Computed values

GdMnSbO6 (space group P312, #149) by r2SCAN+U shifted to the HSE06 gap -> n_∞ 2.08, high-frequency dielectric constant 4.32, refractive index at 589 nm 2.14, long-wavelength refractive-index anisotropy 0.089, birefringence at 589 nm 0.102, Abbe no. 24
YbCu2 (space group Imma, #74) by r²SCAN -> C11 132 GPa, C12 48.9 GPa, C13 74.0 GPa, C22 111 GPa, C23 49.4 GPa, C33 124 GPa
ZrMn2Si2 (space group I4/mmm, #139) by r²SCAN -> Zr 4d PDOS at E_F (states/eV/Zr atom) 0.50, Mn 3d PDOS at E_F (states/eV/Mn atom) 0.60, Si 3p PDOS at E_F (states/eV/Si atom) 0.097
Sr2Ca6Pd (space group Fm-3m, #225) by r²SCAN -> relative change in magnetic moment per unit volumetric strain, (dM/M)/(dV/V) 1.28, B 17.8 GPa
C5H9N2O8Tb (space group C2221, #20) by r2SCAN+rVV10 -> cell volume per atom 10.3 Å³ per atom; vs experiment: volume = 10.54 Å³/atom (296 K, diffraction)
ScRhAl5 (space group P4/mmm, #123) by r²SCAN -> ⟨V_Bader⟩(Sc) 11.5 Å3, ⟨V_Bader⟩(Rh) 36.4 Å3, ⟨V_Bader⟩(Al) 14.0 Å3
CrRhSe4 (space group C2/m, #12) by HSE -> calculated E_g 0.00 eV
C23H22O5 (space group P1, #1) by r2SCAN+rVV10 shifted to the HSE06 gap -> direct absorption edge (α = 1 μm⁻¹) 3.42 eV, calculated excess of the optical onset over the energy gap 0.00 eV, direct absorption edge (α = 10 μm⁻¹) 3.46 eV, α at 589 nm (direct transitions only) 0.00 per μm, ideal solar cell efficiency for a 0.5 μm thick absorber with direct absorption only 1.6 %
Na2Sn(PO4)2 (space group P-3, #147) by r²SCAN -> electron eff. mass (ab plane) 0.61 m_0, electron effective mass along the c axis 0.72 m_0
Ag3TcCl7 (space group Cm, #8) by r2SCAN+rVV10 -> average technetium spin moment with its induced spin polarisation included 3 Bohr magnetons
Sm2Ru3Ge5 (space group Ibam) by r²SCAN -> number of electrons in occupied 5d states per Sm atom 2.2, Sm 5d-band center vs. E_F (occupied states) -2.81 eV, number of electrons in occupied 4d states per Ru atom 7.5, Ru 4d-band center vs. E_F (occupied states) -2.48 eV, number of electrons in occupied 4s states per Ge atom 1.3, Ge 4s-band center vs. E_F (occupied states) -9.13 eV
Mg3MnN3 (space group Cmcm, #63) by r²SCAN -> total magnetic moment per atom 0.00 μB per atom
RuHBrCl6 (space group C2, #5) by r2SCAN+rVV10 -> number of electrons in occupied 4d states per Ru atom 6.3, centre of gravity of the occupied Ru 4d states with respect to the top of the valence band -3.30 eV, number of electrons in occupied 1s states per H atom 0.5, centre of gravity of the occupied H 1s states with respect to the top of the valence band -6.65 eV, number of electrons in occupied 4p states per Br atom 4.9, centre of gravity of the occupied Br 4p states with respect to the top of the valence band -2.23 eV
Pr2MoB2O9 (space group P-1, #2) by r²SCAN -> shear modulus 41.0 GPa, elastic modulus (E) 106 GPa, Poisson's ratio 0.30, calculated density 4.99 g/cm3, B 84.2 GPa, elastic anisotropy (universal index) 1.2
GdVO3 (space group Pnma) by HSE -> calculated minimum vertical gap between the valence and conduction bands 2.35 eV
Sn4SiSe6 (space group Cc, #9) by r2SCAN+rVV10 -> energy offset between the first and second valence bands 0.03 eV
CaGe(PO4)2 (space group C2/m, #12) by r²SCAN -> principal component of the electric field gradient at the calcium site -3.90 ×10²¹ V/m², η_Q(Ca) 0.72, magnitude of C_Q(Ca) 3.84 MHz, highest pure quadrupole resonance frequency of calcium 0.778 MHz, principal component of the electric field gradient at the germanium site -5.04 ×10²¹ V/m², η_Q(Ge) 0.25
Ca2Pd2AgAu5 (space group P4/mbm) by r²SCAN -> N(E_F) 0.25 per eV per atom
CaPtZn (space group Pnma, #62) by r²SCAN -> bulk modulus K 87 GPa
B2 HfOs by r²SCAN -> number of electrons in occupied 5d states per Hf atom 3.0, Hf 5d-band center vs. E_F (occupied states) -3.33 eV, number of electrons in occupied 5d states per Os atom 7.0, Os 5d-band center vs. E_F (occupied states) -3.02 eV
Nb5Ir4Au (space group P4/mmm, #123) by r²SCAN -> formation energy per atom -0.51 eV/atom
Ba2AgIn3Ge4 (space group P-4m2) by r²SCAN -> interband ε_2 at 0.5 eV 41, interband ε_2 at 0.75 eV 27, interband ε_2 at 1 eV 15, interband ε_2 at 1.25 eV 14, interband ε_2 at 1.5 eV 20, interband ε_2 at 2 eV 23
TiTaFeRu (space group P4mm, #99) by r²SCAN -> ε_1 at 633 nm 9.7, imaginary part of the dielectric constant at a wavelength of 633 nm 31
Bi2CoFeO6 (space group P4mm) by r2SCAN+U -> magnitude of the Co spin magnetic moment with spin-orbit coupling 2.74 Bohr magnetons, magnitude of the Fe spin magnetic moment with spin-orbit coupling 3.69 Bohr magnetons